SnTe$_2$ (tin ditelluride) (P$\bar{3}$m1, No. 164)
functional: GGA-PBEsol
unit cell dimension a: 4.279 Å
c lattice constant: 5.704 Å
mass density: 6.865 g/cc
mean nearest-neighbour (NN) spacing: 3.030 Å

YScTi$_2$V$_2$Ir$_4$ (C222, No. 21)
functional: r²SCAN
unit cell dimension a: 5.920 Å
b lattice parameter: 10.34 Å
c lattice constant: 5.931 Å
mass density: 10.07 g/cc
mean nearest-neighbour (NN) spacing: 2.620 Å
min. V–1NN distance: 2.469 Å

BaMg$_2$LaFe (P4/mmm, No. 123), +2% (001) biaxial strain
functional: r²SCAN
unit cell dimension a: 5.501 Å
c lattice constant: 4.845 Å
mass density: 4.312 g/cc
mean nearest-neighbour (NN) spacing: 2.802 Å
min. Fe–1NN distance: 2.423 Å
distance from iron to the furthest atom in its first coordination sphere: 2.750 Å

Mg$_2$TiO$_4$ (magnesium orthotitanate) (Imma, No. 74), at 12 gigapascals
functional: HSE
unit cell dimension a: 5.748 Å
b lattice parameter: 11.81 Å
c lattice constant: 8.222 Å
mass density: 3.821 g/cc
mean nearest-neighbour (NN) spacing: 1.869 Å
min. Mg–1NN distance: 1.998 Å
measured: Mg2TiO4 (spinel, Fd-3m) at ambient pressure: density = 3.53 g/cm³ (X-ray density)

MoWCo4Ni2 (Cmmm), -1.2% biaxial strain in the (010) plane
functional: r²SCAN
unit cell dimension a: 5.041 Å
b lattice parameter: 7.088 Å
c lattice constant: 5.042 Å
mass density: 11.67 g/cc
mean nearest-neighbour (NN) spacing: 2.513 Å
min. Mo–1NN distance: 2.513 Å

Mn$_3$B$_4$ (Immm, No. 71), at 16 gigapascals
functional: r²SCAN
unit cell dimension a: 2.900 Å
b lattice parameter: 2.925 Å
c lattice constant: 12.65 Å
mass density: 6.440 g/cc
mean nearest-neighbour (NN) spacing: 1.900 Å
min. Mn–1NN distance: 2.118 Å
measured: Mn3B4 (Immm): a = 2.96, b = 3.032, c = 12.86 Å (diffraction, on the paper's own axes); Mn3B4 (Immm) at ambient pressure: density = 6.12 g/cm³

full-Heusler MnCo$_2$Ge, +1% (111) biaxial strain
functional: GGA-PBEsol
unit cell dimension a: 5.680 Å
mass density: 8.898 g/cc
mean nearest-neighbour (NN) spacing: 2.432 Å
min. Co–1NN distance: 2.431 Å
distance from cobalt to the furthest atom in its first coordination sphere: 2.469 Å
out-of-plane strain normal to (111): -0.591 %
measured: unstrained MnCo2Ge (Heusler, Fm-3m): a = 5.743 Å

Ta$_5$Cr$_4$ (I4/mmm, No. 139), -3% (110) biaxial strain
functional: r²SCAN
unit cell dimension a: 9.394 Å
c lattice constant: 3.001 Å
mass density: 13.98 g/cc
mean nearest-neighbour (NN) spacing: 2.541 Å
min. Cr–1NN distance: 2.482 Å
distance from chromium to the furthest atom in its first coordination sphere: 3.230 Å

SrCd$_2$As$_2$ (P$\bar{3}$m1, No. 164), ε_[0001] = +1.6%, uniaxial
functional: r²SCAN
unit cell dimension a: 4.466 Å
c lattice constant: 7.570 Å
mass density: 5.871 g/cc
mean nearest-neighbour (NN) spacing: 2.822 Å
min. Sr–1NN distance: 3.209 Å
distance from strontium to the furthest atom in its first coordination sphere: 3.209 Å
measured: unstrained SrCd2As2 (P-3m1): a = 4.46, c = 7.42 Å

CrMnPt6 (P4/mmm)
functional: GGA-PBEsol
unit cell dimension a: 3.873 Å
c lattice constant: 7.724 Å
mass density: 18.31 g/cc
mean nearest-neighbour (NN) spacing: 2.726 Å

Mn$_8$Ge (I4/mmm, No. 139), +1.6% (001) biaxial strain
functional: r²SCAN
unit cell dimension a: 7.570 Å
c lattice constant: 3.434 Å
mass density: 8.644 g/cc
mean nearest-neighbour (NN) spacing: 2.368 Å
min. Mn–1NN distance: 2.319 Å
distance from manganese to the furthest atom in its first coordination sphere: 2.683 Å

manganese dihydride (I4/mmm), pressure: 15 GPa
functional: GGA-PBEsol
remark: not the ground state
unit cell dimension a: 2.754 Å
c lattice constant: 3.898 Å
mass density: 6.398 g/cc
mean nearest-neighbour (NN) spacing: 1.687 Å
min. H–1NN distance: 1.687 Å
distance from hydrogen to the furthest atom in its first coordination sphere: 1.687 Å

Ag$_2$MnSiS$_4$ (I$\bar{4}$2m, No. 121), ferromagnetic alignment
functional: GGA-PBEsol
unit cell dimension a: 5.367 Å
c lattice constant: 11.39 Å
mass density: 4.323 g/cc
mean nearest-neighbour (NN) spacing: 2.263 Å

TaTi2S2Se4 (Cm), -1% biaxial strain in the (001) plane
functional: r2SCAN+D3(BJ)
unit cell dimension a: 5.963 Å
b lattice parameter: 10.32 Å
c lattice constant: 6.072 Å
mass density: 5.833 g/cc
mean nearest-neighbour (NN) spacing: 2.476 Å
min. Ta–1NN distance: 2.426 Å

VTa$_2$NiSi$_4$ (Pmm2, No. 25), at 3 gigapascals
functional: GGA-PBEsol
unit cell dimension a: 3.277 Å
b lattice parameter: 7.418 Å
c lattice constant: 4.498 Å
mass density: 8.867 g/cc
mean nearest-neighbour (NN) spacing: 2.467 Å
average V-site bond length (10 nearest neighbors): 2.632 Å

IrCoSi$_4$ (R$\bar{3}$m, No. 166)
functional: r²SCAN
unit cell dimension a: 3.843 Å
c lattice constant: 39.00 Å
mass density: 7.259 g/cc
mean nearest-neighbour (NN) spacing: 2.332 Å

ZrNb2Pt (Ama2), at 1.5 GPa
functional: r²SCAN
unit cell dimension a: 5.231 Å
b lattice parameter: 7.432 Å
c lattice constant: 7.404 Å
mass density: 10.89 g/cc
mean nearest-neighbour (NN) spacing: 2.684 Å
min. Zr–1NN distance: 2.602 Å

Ga3AlN4 (Cm)
functional: r²SCAN
unit cell dimension a: 11.66 Å
b lattice parameter: 3.167 Å
c lattice constant: 5.483 Å
mass density: 5.429 g/cc
mean nearest-neighbour (NN) spacing: 1.919 Å
interaxial angle β in the conventional cell: 118.0 degrees

O1-NiO2 (P-3m1), +1.6% uniaxial strain along [1-100]
functional: HSE06+D3
unit cell dimension a: 2.791 Å
mass density: 4.938 g/cc
mean nearest-neighbour (NN) spacing: 1.848 Å
min. Ni–1NN distance: 1.848 Å
distance from nickel to the furthest atom in its first coordination sphere: 1.858 Å
mean lateral strain ε$_{lat}$: -0.374 %

ordered Ba$_{0.8}$Ca$_{0.2}$Te (R$\bar{3}$m, No. 166), +1.5% (0001) biaxial strain
functional: HSE
unit cell dimension a: 4.957 Å
c lattice constant: 59.07 Å
mass density: 4.864 g/cc
mean nearest-neighbour (NN) spacing: 3.456 Å
min. Ba–1NN distance: 3.515 Å
distance from barium to the furthest atom in its first coordination sphere: 3.516 Å

BaCdTiSe$_4$ (P2$_1$/m, No. 11)
functional: r²SCAN
unit cell dimension a: 6.414 Å
b lattice parameter: 7.540 Å
c lattice constant: 8.778 Å
mass density: 4.956 g/cc
mean nearest-neighbour (NN) spacing: 2.550 Å
interaxial angle β in the conventional cell: 104.4 degrees

InGa$_2$Se$_4$ (P$\bar{4}$2m, No. 111)
functional: r²SCAN
unit cell dimension a: 5.626 Å
c lattice constant: 6.157 Å
mass density: 4.858 g/cc
mean nearest-neighbour (NN) spacing: 2.503 Å
min. Se–1NN distance: 2.473 Å
distance from selenium to the furthest atom in its first coordination sphere: 2.687 Å

Co$_2$PtNi$_2$Al$_5$ (P4mm, No. 99)
functional: GGA-PBEsol
unit cell dimension a: 2.831 Å
c lattice constant: 15.04 Å
mass density: 7.787 g/cc
mean nearest-neighbour (NN) spacing: 2.481 Å

PuIn3 (Pm-3m)
functional: GGA-PBEsol
unit cell dimension a: 4.568 Å
mass density: 10.25 g/cc
mean nearest-neighbour (NN) spacing: 3.230 Å
measured: a = 4.607 Å (partially ordered AuCu3 type), density = 9.9 g/cm³ (partially ordered AuCu3 type, X-ray)